First-principles data

Compound; Symmetry; System; Functional; Remark; Result; experimental value
Al2GeO7Sn; Cm; -; mBJ; doubtful; directionally averaged hole effective mass (harmonic mean) 3.024 mₑ; -
Fe2PbSi; P4/mmm; -; WC; -; "average DOS within approximately ±0.2 eV of the Fermi level 0.779 states/eV per atom; average band velocity magnitude at EF 3.158 10⁵ m/s; spin polarization ratio near the Fermi energy -41.91 %; maximum atom-resolved spin moment 1.702 μB"; -
O6Sc3Y; R-3; -; MACE-MPA-0 (machine-learned potential); -; atomic volume 13.5 A^3/atom; -
CrMo2S2Se4; P3m1; -; DFT-LDA; "not the ground state; doubtful: it includes the strain energy of another functional's geometry"; E_f -0.68 eV atom⁻¹; -
GePdTi; P-62m; +0.8% [0001] uniaxial strain; HSE; -; "average DOS within approximately ±0.2 eV of the Fermi level 0.231 states/eV per atom; ΔE vs. the undeformed cell 0.423 meV/atom; uniaxial normal stress (compression negative) 0.967 GPa"; -
CdCu2GeS2Te2; Fmm2; +0.75% [001] uniaxial strain; r²SCAN; -; atomic volume 24.0 A^3/atom; -
TaTiW4; C2/m; +1.6% [010] uniaxial strain; EAM (force field); -; "ΔE vs. the undeformed cell 3.445 meV/atom; uniaxial normal stress (compression negative) 4.161 GPa"; -
LaP4ScY2; Imma; (001)-plane biaxial strain: -1.5%; PET-OMAD-S (machine-learned potential); -; "ΔE vs. the undeformed cell 4.967 meV/atom; average in-plane stress (tensile positive) -2.464 GPa"; -
Co2InNi2U; C222_1; -; r²SCAN+rVV10; -; atomic volume 13.6 A^3/atom; -
C12H9NOS2; P21/c; at 2 GPa; rVV10; doubtful: the cell isn't fully relaxed; atomic volume 9.7 A^3/atom; C12H9NOS2 (P21/c) at ambient pressure: volume = 11.04 Å³/atom (100 K, diffraction)
C4Cl4S3; P-1; +1.5% biaxial strain in the (001) plane; rVV10; -; "ΔE vs. the undeformed cell 0.757 meV/atom; average in-plane stress (tensile positive) 0.378 GPa"; -
AgF6TlV; F-43m; (111)-plane biaxial strain: -4.5%; PET-OMat-S (machine-learned potential); -; "ΔE vs. the undeformed cell 7.341 meV/atom; average in-plane stress (tensile positive) -1.387 GPa"; -
β-zirconium; Im-3m; -; r²SCAN; -; "average DOS within approximately ±0.2 eV of the Fermi level 1.774 states/eV per atom; average band velocity magnitude at EF 4.105 10⁵ m/s"; -
spinel Ge2N4Si; -; (001)-plane biaxial strain: -2.25%; DFT-LDA; -; "ΔE vs. the undeformed cell 15.47 meV/atom; average in-plane stress (tensile positive) -12.54 GPa"; -
Al3AsGa4P6; R3m; -; GGA-PBEsol; -; CBM effective mass 0.36 mₑ; -
Ag4Bi3Cd4Sb; I4mm; -; r²SCAN; -; "c33 93.61 GPa; c44 8.20 GPa; VRH Poisson's ratio 0.424; longitudinal acoustic velocity (polycrystalline average) 2.781 km/s; vt (polycrystal) 1.011 km/s; Debye characteristic temperature from elastic data 118.4 K"; -
O6PbSnSr2; C2/m; -; optB88-vdW; -; atomic volume 14.8 A^3/atom; -
FeGa5La; P4/mmm; -; PET-OMat-S (machine-learned potential); not the ground state; "c44 53.76 GPa; VRH Poisson's ratio 0.222; longitudinal acoustic velocity (polycrystalline average) 4.547 km/s; vt (polycrystal) 2.718 km/s; Debye characteristic temperature from elastic data 335.0 K"; -
AgAs2BaCu; P4/nmm; -; r²SCAN; -; E_f -0.61 eV atom⁻¹; -
Au2GdMg; Fm-3m; -; TASK; -; net spin moment 1.87 μB per atom; -
Ag4Au5Mn; P2/m; -; GGA-PBEsol; not the ground state; atomic volume 16.6 A^3/atom; -
BeMn4Se3Te2; Imm2; -; SevenNet-l3i5 (machine-learned potential); not the ground state; compression modulus 52 GPa; -
BiCuInNi3; P-6m2; -; HSE; -; E_f 0.10 eV atom⁻¹; -
PtPdSi; P4/nmm; -; r²SCAN; -; "ρ_calc 12.09 g/cm³; mean distance to the closest neighbouring atom 2.346 Å; lattice constant a 3.819 Å; cell length c 6.206 Å; minimum Pt–neighbor distance d_min 2.462 Å"; -